Simulation summary

crystal & symmetry & system & experiment & theory & computed smallest direct gap [eV] \\
\hline
cubic BaF2 & - & starting from the CaF2 prototype & smallest direct gap = 11.0 eV (far-UV reflectance) & SCAN0 & 9.881 \\
NbBiBa2O6 & #148 & under biaxial strain of +2% in the (0001) plane & NbBiBa2O6 (double perovskite, R-3): smallest direct gap = 3.24 eV (film, UV-vis transmission and reflection) & HISS & 3.658 \\
GaSc2N3 & #139 & P = 9 GPa & - & M11 & 6.966 \\
SnSi4 & Imm2 & - & - & r²SCAN & 0.638 \\
Li3BrICl & #9 & - & - & WC & 4.288 \\
Ti2Pt2GePb & R3m & - & - & B3LYP & 1.966 \\
cubic CdTe & - & +3% [001] uniaxial strain, lateral dimensions fixed & unstrained CdTe (zincblende, F-43m): band gap = 1.56 eV (300 K) & HSE & 1.378 \\
Cd2Zn3S4Se & I-4m2 & on the lattice of Mg2Zn3S4Se & - & vdW-DF2 & 0.982 \\
AlB2N3 & #8 & P = 5 GPa & - & HSE & 4.616 \\
PdV2CaO8 & #147 & - & - & HSE & 3.517 \\
ZrBaAs2O8 & #12 & at the lattice parameters of BaTiAs2O8 & - & AM05 & 4.074 \\
ScNa2SbS4 & #10 & at the lattice parameters of Na2ScSbSe4 & - & r²SCAN & 1.803 \\
Ca4N2HI & #166 & - & - & optB88-vdW & 2.325 \\
BiSbSeTe2 & #166 & - & - & r²SCAN & 0.358 \\
CdGeP2 chalcopyrite & - & - & band gap = 1.8 eV (0 K) & HSE & 1.667 \\
ZrHfO4 & #12 & - & - & HISS & 6.913 \\
ZnTe & #181 & - & ZnTe (F-43m): band gap = 2.26 eV & GW (G0W0 from r²SCAN) & 1.409 \\
Ba4Se2BrCl3 & #8 & - & - & evGW0@r²SCAN & 5.172 \\
Cl & #14 & P = 1.5 GPa & - & r²SCAN+D3(BJ) & 2.373 \\
MgHgTe2 & P3m1 & - & - & r²SCAN & 0.608 \\
La2SiO5 & I41/amd & - & - & HISS+SOC & 4.440 \\
TiHf2S5Se & #8 & +4.5% axial strain in the [100] direction & - & RS-DDH & 1.141 \\
Cs3Rb2CuSb2 & R-3m & +3% shear strain between [0001] and [11-20] & - & HISS & 2.100 \\
Ti4Bi2O11 & #12 & - & - & HSE & 4.033 \\
Al5P4As & #82 & - & - & HSE & 2.673 \\
ZrBa2GeO6 & #225 & at the lattice parameters of Ba2ZrSnO6 & - & DD-PBE0 & 5.072 \\
PbKSeI & #160 & - & - & HSE & 3.027 \\
NaAuPbSe2 & P2/c & - & - & AM05 & 1.537 \\
ZnCd2Se2Te & #156 & - & - & r²SCAN+D3(BJ) & 1.030 \\
Al2SSe2 & Cc & +1% biaxial strain in the (010) plane & - & HSE & 3.512 \\
Al2ScN3 & #119 & +2% [001] uniaxial strain, lateral dimensions fixed & - & BEEF-vdW & 2.597 \\
PbGe2Si5 & #121 & - & - & r²SCAN & 0.549 \\